First-principles data

Experiment gives P12PrRu4 (Im-3) a bulk modulus of 207 GPa (filled skutterudite). Within OFR2, skutterudite P12PrRu4 is found to have a compression modulus of 172 GPa.
When MoN (P63mc) is measured, the bulk modulus is 335 GPa (hexagonal delta, powder, synchrotron XRD in diamond-anvil cell). Within r²SCAN+rVV10, delta-molybdenum mononitride (#186) is found to have a compression modulus of 367 GPa.
Measurements on CaCO3 (R-3c) find a bulk modulus of 73 GPa (calcite, 298 K, adiabatic, polycrystalline average). calcite (calcium carbonate) (geometry: r2SCAN) was studied in RPA (remark: Reuss's bound; only a stand-in for this quantity), where its compression modulus equals 81 GPa.
In the lab, KSbSe2 (P-1) shows a volume of 30.48 Å³/atom (diffraction). Within r2SCAN, KSbSe2 (P-1) is found to have a cell volume per atom of 31.5 Å^3/atom.
Within G0W0 from HSE06, AgK2S4V (#70) (structure relaxed with r2SCAN+rVV10) is found to have a calculated energy band gap of 2.83 eV.
Within HSEsol, BaF4Fe (#36) is found to have a formation energy per atom of -3.32 eV atom⁻¹.
When Cs2CuCl4 (tetragonal layered, I4/mmm) is measured, the saturation moment per atom is 0.1557 μB (in the basal plane, 2 K, SQUID magnetization). Within r²SCAN+D4, cesium tetrachlorocuprate(II) (#62) is found to have a total magnetic moment per atom of 0.14 μB per atom.
PbTaSe2 (P-6m2) was studied in AM05, where its total magnetic moment per atom equals 0.00 μB per atom.
In the lab, CuRbS3Zr (Cmcm) shows a band gap of 1.44 eV (diffuse reflectance). Within B3LYP, CuRbS3Zr (#63) is found to have a calculated smallest valence-to-conduction band separation at the same k-point of 1.98 eV.
Experimentally, ZnS (P63mc) has a band gap of 3.91 eV (2H, 2 K, gap at Gamma). wurtzite zinc(II) sulfide (#186) was studied in B3LYP, where its calculated energy band gap equals 3.40 eV.
As measured, Y2O3 (Ia-3) has a volume of 14.81 Å³/atom (diffraction). Within BEEF-vdW, C-type yttrium(III) oxide is found to have a cell volume per atom of 15.3 Å^3/atom.
In experiments on HoVO4 (I41/amd), a = 7.122, c = 6.289 Å (tetragonal zircon type, 300 K, powder XRD). Within vdW-DF-cx, zircon-type holmium vanadate is found to have a cell length a of 7.091 Å and a cell parameter along the c axis of 6.239 Å.
Within HSEsol, marcasite-type ruthenium diphosphide is found to have a formation energy per atom of -0.87 eV atom⁻¹.
When Re (P63/mmc) is measured, the volume is 14.71 Å³/atom (diffraction). Within revPBE, hexagonal close-packed rhenium is found to have a cell volume per atom of 15.1 Å^3/atom.
Within HSE06, corrected for spin-orbit coupling, half-Heusler titanium cobalt antimonide is found to have a calculated smallest valence-to-conduction band separation at the same k-point of 2.42 eV.
Within SCAN, zirconium silicon sulfide (#129) (remark: the same as without the splitting, since it is a metal in SCAN) is found to have a highest Γ-point phonon frequency including LO-TO splitting of 346 cm^-1.
Experimentally, Ca3WO6 (P21/c) has a formation enthalpy of -2933 kJ/mol, or -3.0399 eV/atom (298 K). Within BEEF-vdW, with its ensemble's spread, tricalcium tungstate (#14) is found to have a formation energy per atom of -2.87 eV atom⁻¹.
Measurements on Br2Hg3Se2 (C2/m) find a volume of 28.79 Å³/atom (diffraction). Within LAK, Br2Hg3Se2 (#12) is found to have a cell volume per atom of 31.9 Å^3/atom.
Within optB88-vdW, B2 LuPd is found to have a total magnetic moment per atom of 0.00 μB per atom.
phenakite-type lithium tetrafluoroberyllate was studied in HSE06, where its calculated energy band gap equals 9.99 eV.
Tl2CeP2S7 (P21/c) was studied in OFR2, where its site-resolved spin magnetic moment of Ce equals 0.97 μ_B.
Within LC-ωPBE, GdFe3(BO3)4 (R32) (on the r2SCAN+U structure) is found to have a calculated smallest valence-to-conduction band separation at the same k-point of 9.26 eV.
In experiments on NiZr2 (I4/mcm), the C33 is 144.8 GPa (single crystal, 293 K), the C44 is 24 GPa (CuAl2 (C16) type) and the C66 is 9.66 GPa (single crystal, 293 K). Within optB88-vdW, C16 NiZr2 (#140) is found to have a C33 of 160 GPa, a C44 of 23.8 GPa and a C66 of 6.4 GPa.
Within vdW-DF3-opt2, BiP2S7Tl2 (#15) is found to have a cell length a of 23.047 Å, a unit-cell parameter b of 6.684 Å, a cell parameter along the c axis of 18.383 Å and a β angle of 121.02 degrees.
Measurements on KBr (Fm-3m) find an electronic permittivity of 2.3 (square of refractive index). rock-salt potassium bromide (#225) was studied in PBE, where its ion-clamped dielectric constant equals 2.50.
Experimentally, GaN (P63mc) has a formation enthalpy of -130 kJ/mol (a quantity whose measured values have been debated). gallium(III) nitride was studied in LDA, where its formation energy per atom equals -0.77 eV atom⁻¹.
Experimentally, Al2Mn3O12Si3 (Ia-3d) has a bulk modulus of 178.8 GPa (spessartite, garnet, single crystal, 298 K, adiabatic, 95 mol% spessartite). spessartine garnet Al2Mn3O12Si3 was studied in AM05, where its compression modulus equals 164 GPa.
As measured, FeF2 (P42/mnm) has a bulk modulus of 100 GPa. Within r²SCAN0, rutile ferrous fluoride is found to have a compression modulus of 115 GPa.
When RbCl (Fm-3m) is measured, the band gap is 8.2 eV (NaCl type). Within r²SCANh, B1 rubidium chloride is found to have a calculated smallest valence-to-conduction band separation at the same k-point of 6.25 eV.
Within PBE+D3, manganese aluminum oxide spinel (#227) (remark: D3 may have made this false) is found to have a calculated energy band gap of 2.37 eV.
Experimentally, MgCr2O4 (spinel, Fd-3m) has a formation enthalpy of -1777.8 kJ/mol (298 K). magnesium chromite (#63) was studied in optB86b-vdW, where its formation energy per atom equals -2.31 eV atom⁻¹.
Experimentally, InSb (F-43m) has a formation enthalpy of -30.5 kJ/mol (zincblende, 300 K). Within BEEF-vdW, indium(III) antimonide is found to have a formation energy per atom of -0.12 eV atom⁻¹.